Calculated properties

r2SCAN gives orthorhombic Ti<sub>2</sub>NbN<sub>3</sub> (space group #47) a unit-cell parameter a of 3.037 Å, a cell parameter along the b axis of 4.308 Å, a c of 9.137 Å, a crystal density of 6.408 g/cm³ and a ⟨d<sub>NN</sub>⟩ of 2.137 Å. PBE+D3(BJ) predicts that orthorhombic BPO<sub>4</sub> (space group #23) (+1.5% strain applied along the [100] axis) has a unit-cell parameter a of 4.290 Å, a cell parameter along the b axis of 4.688 Å, a c of 7.073 Å, a crystal density of 2.470 g/cm³, a ⟨d<sub>NN</sub>⟩ of 1.526 Å and a smallest first-neighbour distance of boron of 1.516 Å. Experiment gives unstrained BPO4 (I-4) a density of 2.81 g/cm³. PBE predicts that Cu2InGaO4 (space group P-3m1) has a unit-cell parameter a of 3.178 Å, a c of 11.65 Å, a crystal density of 6.122 g/cm³ and a ⟨d<sub>NN</sub>⟩ of 1.923 Å. r2SCAN predicts that SrCaGaTaO6 (space group I-4) has a unit-cell parameter a of 5.496 Å, a c of 7.925 Å, a crystal density of 6.580 g/cm³, a ⟨d<sub>NN</sub>⟩ of 2.090 Å, a smallest first-neighbour distance of oxygen of 1.981 Å and a d<sub>max</sub> from O to its first coordination shell of 1.982 Å. PBEsol gives monoclinic ordered Ge<sub>0.5</sub>Sn<sub>0.25</sub>Si<sub>0.25</sub>O<sub>2</sub> (space group #6) ((001) in-plane biaxial strain of -1%) a unit-cell parameter a of 4.402 Å, a cell parameter along the b axis of 2.896 Å, a c of 9.068 Å, a crystal density of 6.034 g/cm³, a ⟨d<sub>NN</sub>⟩ of 1.865 Å and a smallest first-neighbour distance of germanium of 1.884 Å. PBEsol gives trigonal Co<sub>2</sub>PdNi<sub>3</sub> (space group #156) ((0001) in-plane biaxial strain of -1.5%) a unit-cell parameter a of 2.487 Å, a c of 12.32 Å, a crystal density of 10.07 g/cm³, a ⟨d<sub>NN</sub>⟩ of 2.438 Å, a smallest first-neighbour distance of palladium of 2.487 Å and a d<sub>max</sub> from Pd to its first coordination shell of 2.643 Å. PBE predicts that Sn5Ge3Si2 (space group Cm) has a unit-cell parameter a of 14.39 Å, a cell parameter along the b axis of 4.358 Å, a c of 10.64 Å, a crystal density of 4.955 g/cm³, a ⟨d<sub>NN</sub>⟩ of 2.595 Å and an angle between the a and c axes of the conventional cell of 119.4 deg. PBE gives orthorhombic ordered Ge<sub>0.5</sub>Si<sub>0.5</sub>O<sub>2</sub> (space group #51) a unit-cell parameter a of 5.432 Å, a cell parameter along the b axis of 5.458 Å, a c of 7.768 Å, a crystal density of 2.375 g/cm³ and a ⟨d<sub>NN</sub>⟩ of 1.653 Å. PBE predicts that orthorhombic ordered Hf<sub>0.5</sub>Zr<sub>0.5</sub>Si<sub>2</sub> (space group #51) ((010) in-plane biaxial strain of -0.5%) has a unit-cell parameter a of 3.653 Å, a cell parameter along the b axis of 3.706 Å, a c of 14.62 Å, a crystal density of 6.412 g/cm³, a ⟨d<sub>NN</sub>⟩ of 2.574 Å and a smallest first-neighbour distance of silicon of 2.406 Å. LDA predicts that monoclinic ZnSnO<sub>3</sub> (space group #12) (+1.5% strain applied along the [001] axis) has a unit-cell parameter a of 12.65 Å, a cell parameter along the b axis of 3.213 Å, a c of 6.074 Å, a crystal density of 6.448 g/cm³, a ⟨d<sub>NN</sub>⟩ of 1.941 Å and a smallest first-neighbour distance of zinc of 1.897 Å. r2SCAN gives rhombohedral MgLa<sub>2</sub>WO<sub>6</sub> (space group #148) a unit-cell parameter a of 5.789 Å, a c of 12.87 Å, a crystal density of 7.760 g/cm³, a ⟨d<sub>NN</sub>⟩ of 2.105 Å, a smallest first-neighbour distance of magnesium of 2.061 Å and a d<sub>max</sub> from Mg to its first coordination shell of 2.061 Å. PBE predicts that tetragonal Ba<sub>2</sub>SbI (space group #123) ((001) in-plane biaxial strain of +2.4%) has a unit-cell parameter a of 5.195 Å, a c of 6.990 Å, a crystal density of 4.606 g/cm³, a ⟨d<sub>NN</sub>⟩ of 3.495 Å, a smallest first-neighbour distance of barium of 3.495 Å and a d<sub>max</sub> from Ba to its first coordination shell of 3.674 Å. PBE+U gives orthorhombic Sr<sub>4</sub>Sc<sub>2</sub>Co<sub>2</sub>O<sub>9</sub> (space group #69) a unit-cell parameter a of 8.114 Å, a cell parameter along the b axis of 8.297 Å and a c of 15.47 Å. PBEsol gives trigonal ordered CdS<sub>0.5</sub>Te<sub>0.5</sub> (space group #156) ((0001) in-plane biaxial strain of +0.75%) a unit-cell parameter a of 4.370 Å, a c of 7.079 Å, a crystal density of 5.453 g/cm³, a ⟨d<sub>NN</sub>⟩ of 2.598 Å, a smallest first-neighbour distance of cadmium of 2.517 Å and a d<sub>max</sub> from Cd to its first coordination shell of 2.806 Å. PBE predicts that RuNbO4 (space group Cmmm) (+1.6% biaxial strain in the (100) plane) has a unit-cell parameter a of 6.628 Å, a cell parameter along the b axis of 6.839 Å, a c of 3.095 Å, a crystal density of 6.107 g/cm³, a ⟨d<sub>NN</sub>⟩ of 2.019 Å and a smallest first-neighbour distance of oxygen of 2.003 Å. PBEsol predicts that RuIr2NbO8 (space group Cmm2) (+1% biaxial strain in the (001) plane) has a unit-cell parameter a of 6.508 Å, a cell parameter along the b axis of 6.628 Å, a c of 6.104 Å, a crystal density of 8.911 g/cm³, a ⟨d<sub>NN</sub>⟩ of 1.975 Å and a smallest first-neighbour distance of iridium of 1.977 Å. r2SCAN gives orthorhombic BiPSe<sub>4</sub> (space group #63) a unit-cell parameter a of 9.169 Å, a cell parameter along the b axis of 8.053 Å, a c of 10.13 Å, a crystal density of 4.938 g/cm³ and a ⟨d<sub>NN</sub>⟩ of 2.292 Å. PBEsol gives an atomically thin sheet of WNbTe₄ a unit-cell parameter a of 3.526 Å, a cell parameter along the b axis of 6.112 Å, a ⟨d<sub>NN</sub>⟩ of 2.724 Å, a geometric thickness (center to center of the outermost atoms) of 3.831 Å, a smallest first-neighbour distance of tungsten of 2.706 Å and a d<sub>max</sub> from W to its first coordination shell of 2.731 Å. PBE predicts that tetragonal W<sub>2</sub>B (space group #140) ((001) in-plane biaxial strain of -2%) has a unit-cell parameter a of 5.470 Å, a c of 4.881 Å, a crystal density of 17.21 g/cm³, a ⟨d<sub>NN</sub>⟩ of 2.368 Å, a smallest first-neighbour distance of boron of 2.368 Å and a d<sub>max</sub> from B to its first coordination shell of 2.441 Å. In the lab, unstrained W2B (I4/mcm) shows a = 5.564, c = 4.74 Å (tabulated value quoted from Samsonov et al.) and a density of 17.09 g/cm³. PBE predicts that Cd3S2Se (space group P3m1) (+1.5% biaxial strain in the (0001) plane) has a unit-cell parameter a of 4.313 Å, a c of 20.52 Å, a crystal density of 4.826 g/cm³, a ⟨d<sub>NN</sub>⟩ of 2.597 Å, a smallest first-neighbour distance of cadmium of 2.571 Å and a d<sub>max</sub> from Cd to its first coordination shell of 2.689 Å. PBEsol gives orthorhombic CuScF<sub>4</sub> (space group #65) (under an applied pressure of 1 GPa) a unit-cell parameter a of 6.686 Å, a c of 3.236 Å, a crystal density of 3.922 g/cm³ and a ⟨d<sub>NN</sub>⟩ of 2.032 Å. PBEsol gives trigonal Hf<sub>3</sub>W<sub>3</sub>Zr<sub>2</sub>C<sub>4</sub> (space group #156) ((0001) in-plane biaxial strain of +2.4%) a unit-cell parameter a of 3.219 Å, a c of 20.05 Å, a crystal density of 12.16 g/cm³, a ⟨d<sub>NN</sub>⟩ of 2.358 Å, a smallest first-neighbour distance of hafnium of 2.217 Å and a d<sub>max</sub> from Hf to its first coordination shell of 2.258 Å. PBE+D3(BJ) predicts that W3MoSe8 (space group Imm2) (-1.5% biaxial strain in the (010) plane) has a unit-cell parameter a of 3.231 Å, a cell parameter along the b axis of 25.70 Å, a c of 5.597 Å, a crystal density of 9.142 g/cm³, a ⟨d<sub>NN</sub>⟩ of 2.525 Å and a smallest first-neighbour distance of selenium of 2.521 Å. PBEsol gives tetragonal SiO<sub>2</sub> (space group #139) a unit-cell parameter a of 9.022 Å, a c of 5.282 Å, a crystal density of 1.856 g/cm³, a ⟨d<sub>NN</sub>⟩ of 1.619 Å and a closest interatomic contact involving silicon of 1.617 Å. In the lab, SiO2 (hexagonal) shows a density of 2650 kg/m³ (298 K).